Pt<sub>2</sub>Ni<sub>3</sub>Al<sub>5</sub> in C2/m, monoclinic (biaxial ε<sub>∥</sub> = +3%, (001) plane) was studied in PBEsol, where its calculated band gap equals 0.00 eV.
C<sub>6</sub>H<sub>6</sub>N<sub>2</sub>OTe<sub>2</sub> in P2<sub>1</sub>, monoclinic was studied in HSE06+D3(BJ), where its calculated band gap equals 1.10 eV.
Within r2SCAN, MgV<sub>2</sub>O<sub>5</sub> in Cmcm, orthorhombic (+1.2% uniaxial deformation along [001]) is found to have a calculated band gap of 1.24 eV.
Within r²SCAN+rVV10, CaOF in C2/m, monoclinic (biaxial ε<sub>∥</sub> = +3.6%, (001) plane) is found to have a calculated band gap of 4.15 eV.
HgI in I4/mmm, tetragonal (2 GPa) was studied in evGW@r²SCAN, where its calculated band gap equals 2.37 eV. In experiments on HgI (I4/mmm), the band gap is 2.37 eV (at 300 K, by optical absorption, on a single crystal).
LaIrH6 in R-3m was studied in r²SCANh, where its calculated band gap equals 3.64 eV.
Within LDA, Lu<sub>3</sub>SnC in Pm-3m, cubic is found to have a calculated band gap of 0.00 eV.
BaCuBiS<sub>3</sub> in P2<sub>1</sub>/m, monoclinic (-0.75% uniaxial deformation along [010]) was studied in r2SCAN, where its calculated band gap equals 1.20 eV.
NbAu in P4/mmm, tetragonal ((001)-plane biaxial strain: +2%, cell clamped out of plane) was studied in v2-sregTM, where its calculated band gap equals 0.00 eV.
Y<sub>12</sub>AlSn<sub>3</sub> in P4/mmm, tetragonal (sheared by +3.38% between the [110] and [001] axes) was studied in r2SCAN, where its calculated band gap equals 0.00 eV.
Within M06, InGa<sub>3</sub>PAs<sub>3</sub> in P3m1, trigonal is found to have a calculated band gap of 1.15 eV.
Lu<sub>6</sub>TeO<sub>12</sub> in R-3, rhombohedral was studied in r2SCAN, where its calculated band gap equals 3.19 eV.